Simulation summary

AlCu (P4/mmm), (110) surface, 18.0 Å film by DFT-PBEsol => work function 4.53 eV
Cu (Fm-3m), (001) surface, 7.3 Å film by DFT-PBEsol => work function 4.62 eV [measured: work function = 4.59 eV (fcc, single crystal, (001) face)]
orthorhombic HfPdSi(010) surface (Pnma), 5.8 Å film by DFT-PBE => work function 4.34 eV
orthorhombic LiBC5(010) surface (Amm2), 3.8 Å film by DFT-PBE => work function 5.68 eV
monoclinic W2MoSi6(100) surface (C2/m), 11.8 Å film by DFT-PBE => work function 4.75 eV
rutile-type vanadium(II) fluoride(001) surface, 6.6 Å film by DFT-PBE => work function 2.61 eV
orthorhombic HfTiN(100) surface (Cmmm), 10.4 Å film by DFT-PBEsol => work function 3.66 eV
VSe2 (P-3m1), sheet, 1 layer by rev-vdW-DF2 (remark: not the ground state) => work function 5.20 eV [measured: VSe2 (P-3m1): work function = 5 eV (film, 1 layer, 300 K, synchrotron photoemission)]
monoclinic CuClBr (Cm), 2D sheet, 3 layers by DFT (LDA) (remark: doubtful) => work function 6.49 eV
KFe2As2 (I4/mmm), (101) surface, 3.6 Å film by DFT-PBEsol => work function 4.35 eV
trigonal PtCu2(11-20) surface (P-3m1), 6.7 Å film by DFT-PBE => work function 4.71 eV
rhombohedral NaCu4Sb2(11-20) surface (R-3m), 10.7 Å film by DFT-PBE => work function 4.16 eV
monoclinic NbW3S4Se4 (Cm), 2D sheet, 2 layers by DFT (LDA) => work function 5.83 eV
gallium selenide, Hg substitutional on Ga in a sheet, under -1% of biaxial strain in its plane, 5.56% Hg by PBE+D3(BJ) (remark: doubtful) => work function 5.74 eV
tetragonal BaFe2PAs(100) surface (I4mm), 7.7 Å film by DFT (LDA) (remark: doubtful) => work function 4.03 eV
monoclinic TaSnSe4 (P2/m), 2D sheet, 1 layer by DFT (LDA) => work function 5.56 eV
orthorhombic Pt2GeSi(100) surface (Pmma), 4.9 Å film by r²SCAN+rVV10 => work function 5.01 eV
CsCl-type TiZn(110) surface, 8.8 Å film by rSCAN => work function 4.80 eV
monoclinic KMnS2(001) surface (C2/c), 9.7 Å film by DFT (LDA) => work function 4.71 eV
tetragonal NaPb(110) surface (P4/mmm), 7.1 Å film by DFT-PBE => work function 3.12 eV
orthorhombic ZrTiSi4(010) surface (Amm2), 3.6 Å film by RPBE => work function 4.21 eV
aluminum(111) surface, 7.0 Å film by DFT-PBE => work function 3.87 eV [measured: work function = 4.3 eV (single crystal, (111) face)]
orthorhombic Fe3NiSi2(010) surface (Amm2), 3.9 Å film by DFT-PBEsol => work function 4.73 eV
L12 FeNi3(111) surface, 8.1 Å film by DFT-r2SCAN => work function 5.10 eV
nickeline (nickel arsenide) (P63/mmc), (11-20) facet, 3.6 Å film by DFT-PBEsol => work function 4.70 eV
hexagonal molybdenum phosphide(10-10) surface (P63/mmc), 14.0 Å film by DFT-PBE => work function 4.77 eV
trigonal CoNi2(0001) surface (P-3m1), 6.0 Å film by DFT-r2SCAN => work function 4.69 eV
PdNiInSb, film with its surfaces parallel to the (100) planes, about 7 Å thick (on the ordered crystal's own axes) by optB86b-vdW => work function 4.61 eV
orthorhombic TiMo(010) surface (Cmmm), 9.2 Å film by DFT (LDA) => work function 4.90 eV
Ti2HfCN2 (I4/mmm), (110) surface, 6.6 Å film by DFT-r2SCAN => work function 2.95 eV
O1-CoO2 (P-3m1), sheet, 3 layers by DFT (LDA) => work function 7.94 eV
monoclinic Ru2Rh(001) surface (C2/m), 12.3 Å film by DFT-r2SCAN => work function 4.92 eV